First-principles data

[DFT-PBE] ScNbH₂ (space group Pmmm, #47): density of states within about 0.2 eV of the Fermi level = 0.463 states/eV per atom, mean Fermi velocity = 3.178 10⁵ m/s
[optB88-vdW] fcc Co, under uniaxial strain of -1% in the [110] direction: net magnetic moment = 1.6 μB/atom; vs measured: unstrained Co (fcc, Fm-3m): saturation moment per atom 1.7 μB (approximate value)
[DFT-PBE] SnSi6C7 (space group R3m), +2% biaxial strain in the (11-20) plane: calculated smallest direct gap = 2.049 eV
[DFT-PBEsol] ZrTi₂VC₄ (space group Pmmm, #47): density of states within about 0.2 eV of the Fermi level = 0.320 states/eV per atom
[revPBE] half-Heusler YNiBi, (001)-plane biaxial strain: -1.5%: energy relative to the unstrained cell = 6.491 meV/atom, mean in-plane stress, positive in tension = -3.096 GPa
[DFT-PBE] MnFeCo₃Pd₃ (space group P4mm, #99): density of states within about 0.2 eV of the Fermi level = 0.941 states/eV per atom, spin polarisation near the Fermi level = -65.32 %, largest spin moment on one atom = 3.704 μB
[HSE03] Sr-åkermanite (Sr₂MgSi₂O₇): calculated smallest direct gap = 6.341 eV
[DFT-PBE] NiO (space group P4₂/mmc, #131) (remark: without LO-TO splitting): highest zone-center phonon frequency = 646 cm-1; vs measured: NiO (R-3m): highest zone-centre phonon 398.6 cm⁻¹ (295 K, infrared reflectivity)
[DFT-PBE] MgZn₅O₆ (space group Cm, #8), under uniaxial strain of -1.2% in the [100] direction: lattice constant a = 16.83 Å, lattice constant b = 3.305 Å, lattice constant c = 5.288 Å, density = 5.049 g/cm³, mean distance to the nearest neighbour = 1.991 Å, shortest distance from Mg to its first shell of neighbours = 1.978 Å
[DFT-PBE] ordered ZnGa₀.₅Al₁.₅O₄ (space group Cm, #8), (001)-plane biaxial strain: -0.75%: calculated band gap = 2.2 eV
[DFT-PBEsol] ordered In₀.₇₅Al₀.₂₅As (space group P3m1, #156): elastic constant C44 = 22.57 GPa, Poisson's ratio (Hill average) = 0.292, Vickers hardness (empirical estimate) = 4.156 GPa, longitudinal speed of sound in a polycrystal = 4.251 km/s, transverse speed of sound in a polycrystal = 2.302 km/s, elastic Debye temperature = 255.5 K
[PET-OMat-S (machine-learned potential)] ordered Ta₀.₅Nb₀.₅MoAs₂ (space group Pm, #6), (001)-plane biaxial strain: -1.2%: volume = 17 Å³/atom
[DFT-PBEsol] Al2NCl, sheet, +3% biaxial strain in its plane: calculated smallest direct gap = 2.704 eV
[PBE0] In4AsP3 (space group Cm), Cm order with 46% unlike pairs: calculated band gap = 1.7 eV
[r²SCAN+rVV10] Ti₂NbCN₂ (space group Amm2, #38), (100)-plane biaxial strain: +0.5%: density of states within about 0.4 eV of the Fermi level = 0.371 states/eV per atom
[DFT (r2SCAN)] YSc₂InN₄ (space group I4/mmm, #139): volume = 13 Å³/atom
[optB88-vdW] Ge₂Pb₅C₅ (space group P3m1, #156), at 1 gigapascals: volume = 20 Å³/atom
[DFT (LDA)] Se₃Cl₂ (space group P2₁/c, #14), under uniaxial strain of -1.2% in the [100] direction: energy relative to the unstrained cell = 0.423 meV/atom, uniaxial stress, positive in tension = -0.383 GPa
[DFT-PBE] TiMnB (space group Fmmm, #69): density of states within about 0.2 eV of the Fermi level = 0.764 states/eV per atom
[DFT-PBE] TmMn₅Ga₇ (space group Imm2, #44): formation energy = -0.2 eV/atom
[r²SCAN+D4] wurtzite AlN (space group P63mc): mean electron effective mass = 0.31 m_e
[DFT (LDA)] In₂YAl₃N₆ (space group Cm, #8): formation energy = -1.2 eV/atom
[MACE-MPA-0 (machine-learned potential)] BeAl (space group R3̄m, #166): volume = 13 Å³/atom
[DFT-PBE] Li₂BiAsF₁₂ (space group P1̄, #2), under uniaxial strain of -1% in the [001] direction: longest distance from Li to its first shell of neighbours = 2.140 Å, mean transverse strain = 0.109 %